Crystal & Space group & Case & Method & Remark & Lowest direct QP gap from one-shot GW starting from r2SCAN [eV] & Offset of the smallest direct gap above the band gap in G0W0 starting from r2SCAN [eV] & experiment \\
\hline
Pr₂PbSe₄ & I4̄2d & start: r²SCAN & G0W0@r2SCAN & 4f levels left out & 2.74 & 0.11 & - \\
rhombohedral ZnAlSbTe & R3m, #160 & start: r²SCAN & G0W0@r2SCAN & - & 2.28 & 0.00 & - \\
chalcopyrite AgAlTe$_2$ & - & start: r²SCAN & G0W0@r2SCAN & - & 2.51 & 0.00 & band gap = 2.27 eV \\
tetragonal ZnCN$_2$ & I$\bar{4}$2d, #122 & start: r²SCAN & G0W0@r2SCAN & - & 6.06 & 0.43 & - \\
monoclinic Na$_3$AlTe$_3$ & P2$_1$/c, #14 & start: r²SCAN & G0W0@r2SCAN & - & 3.86 & 0.12 & - \\
Bi3SbO7 & P-1 & start: r²SCAN & G0W0@r2SCAN & - & 4.11 & 0.12 & band gap = 2.71 eV (powder, UV-vis diffuse reflectance) \\
orthorhombic Mg$_3$V$_2$O$_8$ & Cmce, #64 & start: r²SCAN & G0W0@r2SCAN & - & 5.89 & 0.00 & optical gap = 3.85 eV (fundamental absorption boundary, optical absorption) \\
wolframite InTaO$_4$ & - & start: r²SCAN & G0W0@r2SCAN & - & 5.90 & 0.20 & - \\
orthorhombic BiAlTe & Pnma, #62 & start: r²SCAN & G0W0@r2SCAN & - & 1.73 & 0.05 & - \\
tetragonal Cd$_3$BeS$_4$ & I$\bar{4}$2m, #121 & start: r²SCAN & G0W0@r2SCAN & - & 3.17 & 0.00 & - \\
monoclinic Tl$_2$ZrTe$_3$ & P2$_1$/m, #11 & start: r²SCAN & G0W0@r2SCAN & - & 0.60 & 0.14 & - \\
orthorhombic ordered In$_{0.5}$Ga$_{0.5}$N & Pmc2$_1$, #26 & start: r²SCAN & G0W0@r2SCAN & - & 1.65 & 0.00 & In0.5Ga0.5N (alloy, wurtzite, P63mc): band gap = 1.75 eV (film, 295 K, optical absorption) \\
triclinic K$_2$SrNb$_5$SbCl$_{18}$ & P1, #1 & start: r²SCAN & G0W0@r2SCAN & - & 2.25 & 0.02 & - \\
tetragonal LuGa$_7$(BF$_4$)$_8$ & I$\bar{4}$2m, #121 & start: r²SCAN & G0W0@r2SCAN & - & 3.06 & 0.02 & - \\
monoclinic Ca$_2$Zr$_3$O$_8$ & C2/m, #12 & start: r²SCAN & G0W0@r2SCAN & - & 6.25 & 0.10 & - \\
orthorhombic (NO$_2$)SbF$_6$ & Cmmm, #65 & start: r²SCAN & G0W0@r2SCAN & - & 9.32 & 0.06 & - \\